Simulation summary

- YZr2Si2 [P4/mbm]: r2SCAN ΔEf -0.77 eV atom⁻¹
- C₁₄H₁₀Br₂N₂ [P2₁/c]: r2SCAN+rVV10 ΔEf 0.08 eV atom⁻¹
- Pa2S3 [Pnma]: r2SCAN ΔEf -1.90 eV atom⁻¹
- NiPt₉Zn₂ [P4/mmm]: r2SCAN ΔEf -0.28 eV atom⁻¹
- antimony sulfate [R3̄c]: r2SCAN ΔEf -1.37 eV atom⁻¹ [experiment: Sb2(SO4)3 (P21/c): formation enthalpy = -574.2 kcal/mol, or -1.465 eV/atom (298 K)]
- Y₆Si₂PSe₃ [C2/m]: r2SCAN ΔEf -1.71 eV atom⁻¹
- La3ZrIn12 [P4/mmm]: r2SCAN ΔEf -0.52 eV atom⁻¹
- LuRhSn [P6̄2m]: r2SCAN ΔEf -0.92 eV atom⁻¹
- KBrF4 [I4/mcm]: r2SCAN ΔEf -1.74 eV atom⁻¹ [experiment: formation enthalpy = -967.4 kJ/mol (quoted from Shagalov's 2010 dissertation)]
- HfZrRh [P4/nmm]: r2SCAN ΔEf -0.62 eV atom⁻¹
- Cs₂YAcS₄ [P2/m]: r2SCAN+rVV10 ΔEf -2.16 eV atom⁻¹
- PtSc₆Se₃S₂ [C2/m]: r2SCAN ΔEf -1.81 eV atom⁻¹